Na₃Ag₂ in P4/mmm | PBE | average volume per atom: 25.1 Å3/atom
InGaPSb in Pmm2, +2.4% biaxial strain in the (100) plane | SevenNet-l3i5+D3(BJ) (machine-learned potential) | average volume per atom: 27.7 Å3/atom
NbCl5 in P21/c | r²SCAN+D3(BJ)-ATM | average volume per atom: 29.6 Å3/atom [experiment: volume = 26.72 Å³/atom (diffraction)]
Sr₃ReH₇ in P6₃/mmc, ε_[0001] = +3%, uniaxial | MACE-MPA-0 (machine-learned potential) | average volume per atom: 15.6 Å3/atom
cubic GaAs, under biaxial strain of +2% in the (001) plane | r2SCAN | average volume per atom: 23.2 Å3/atom [experiment: unstrained GaAs (F-43m): volume = 22.59 Å³/atom (diffraction)]
Fe₈Co₇Ni in P4/mmm, under biaxial strain of +1% in the (001) plane | MEAM (force field) | average volume per atom: 11.7 Å3/atom
Pd₂Ni₅ in R3̄m, spin polarisation off | PBEsol | average volume per atom: 11.7 Å3/atom
orthorhombic perovskite PbZrO₃ in Pbam | r2SCAN | average volume per atom: 14.4 Å3/atom [experiment: volume = 14.25 Å³/atom (300 K, diffraction)]
zinc-blende InSb in F4̄3m, under biaxial strain of +1.5% in the (001) plane | r2SCAN | average volume per atom: 35.7 Å3/atom [experiment: unstrained InSb (F-43m): volume = 33.85 Å³/atom (diffraction)]
RuPdSi₂ in P2₁ | SevenNet-l3i5 (machine-learned potential) | average volume per atom: 13.5 Å3/atom
GeSiO₄ in C2, under biaxial strain of +0.8% in the (001) plane | PBEsol | average volume per atom: 15.9 Å3/atom
Al6PAs3Sb2 in P3m1 | PET-OMat-S (machine-learned potential) | average volume per atom: 25.2 Å3/atom